BLYP predicts that Pt3Rh6MoCr2 in #12 has a density of states within about 0.4 eV of the Fermi level of 1.058 states/eV per atom, a spin polarisation near the Fermi level of 36.43 % and a largest spin moment on one atom of 2.448 μB. DFT (LDA) gives Ta4ZrNbW2Co4 in Amm2 (-0.75% biaxial strain in the (001) plane) a density of states within about 0.4 eV of the Fermi level of 0.961 states/eV per atom. r²SCAN+SOC gives NbZrHfN3 in #187 a density of states within about 0.4 eV of the Fermi level of 0.352 states/eV per atom. DFT-PBEsol predicts that Ba3SrPt4Ni4 in Pmm2 has a density of states within about 0.4 eV of the Fermi level of 0.595 states/eV per atom, a shear modulus (Hill average) of 38.77 GPa, a Young's modulus (Hill average) of 103.6 GPa, a highest zone-centre vibration of the computed cell of 188.5 cm⁻¹, an energy of mixing from SrPtNi and BaPtNi in the Imma structure of 6.129 meV/atom and a Poisson's ratio (Hill average) of 0.336. Experiment gives MgV2O4 (Fd-3m) an ordered moment of 0.47 μB (for V, the component along c, at a low temperature, by neutron diffraction, on a single crystal). r²SCAN+rVV10 predicts that spinel MgV2O4 in Fd-3m (+0.8% uniaxial strain along [001]) (remark: not the ground state) has a density of states within about 0.4 eV of the Fermi level of 0.507 states/eV per atom, a spin polarisation near the Fermi level of 99.43 %, a largest spin moment on one atom of 1.641 μB, an energy relative to the unstrained cell of 0.111 meV/atom and a uniaxial stress, positive in tension of 0.421 GPa. DFT-PBEsol predicts that Ti7ZrN4 in #44 has a density of states within about 0.4 eV of the Fermi level of 0.517 states/eV per atom, a shear modulus (Hill average) of 120.2 GPa, a Young's modulus (Hill average) of 303.5 GPa, a highest zone-centre vibration of the computed cell of 642.6 cm⁻¹, an energy of mixing from Zr2N and Ti2N in the P42/mnm structure of 29.56 meV/atom and a Poisson's ratio (Hill average) of 0.262. DFT (r2SCAN) gives Al3PNSb in P3m1 a density of states within about 0.4 eV of the Fermi level of 0.147 states/eV per atom. DFT (LDA) gives V4NbZr3Ge4 in #107 a density of states within about 0.4 eV of the Fermi level of 0.530 states/eV per atom.